According to r2SCAN+rVV10, trigonal Ga₄B₉N₉S₄ (P3m1, #156) has an enthalpy of formation of -1.20 eV per atom.
According to GGA-PBE, cubic Ru₂NbHf (Fm-3m, #225) has a net magnetization of 0.00 μB/atom.
At the r²SCAN level, EuH2B2O3 (P63cm) shows a volume of 9.0 Å³ per atom.
According to r²SCAN, tetragonal MnVTi (P4mm, #99) has an enthalpy of formation of -0.09 eV per atom.
According to r2SCAN+rVV10, monoclinic HBO₂ (Pc, #7) has a volume of 6.8 Å³ per atom. Measurements on HBO2 (P21/c) find a volume of 8.87 Å³/atom (diffraction).
According to HSE, rhombohedral HgNa₄P₂ (R-3m, #166) has a calculated direct band gap of 1.76 eV, a crystallographic density Dx of 3.19 g/cm³ and a formation energy ΔEcp relative to the most competing phases of -38 meV/atom.
At the r²SCAN level, tetragonal In₂AuNi₃Mn₂ (P-4m2, #115) shows a highest magnetic moment on any atom of 3.90 Bohr magnetons, a saturation magnetization of 0.94 T, a magnitude of the spin polarisation of the Fermi-level density of states of 22 % and an energy of the lowest non-ferromagnetic order relative to the ferromagnetic state of 17.4 meV per magnetic atom.
According to r²SCAN, W3CoB4 (Pmm2) has a volume of 9.8 Å³ per atom.
At the GGA-PBE level, monoclinic Mn₃Ag₂O₈ (C2/m, #12) shows a highest magnetic moment on any atom of 2.32 Bohr magnetons, a saturation magnetization of 0.54 T, a magnitude of the spin polarisation of the Fermi-level density of states of 100 % and an energy of the lowest non-ferromagnetic order relative to the ferromagnetic state of 10 meV per magnetic atom.
At the HSE level, hexagonal PdY₂Sb₂ (P6₃mc, #186) shows a calculated bandgap of 0.00 eV.
According to r²SCAN, orthorhombic Cr₂Al₂Bi₂O₉ (Pbam, #55) has a crystallographic density Dx of 6.34 g/cm³, a formation energy ΔEcp relative to the most competing phases of -5 meV/atom and an E_coh of 5.31 eV per atom.
At the r2SCAN+U level, rhombohedral CrRbO₂ (R-3m, #166) (remark: the magnetic order is undecided) shows a net magnetization of 0.75 μB/atom.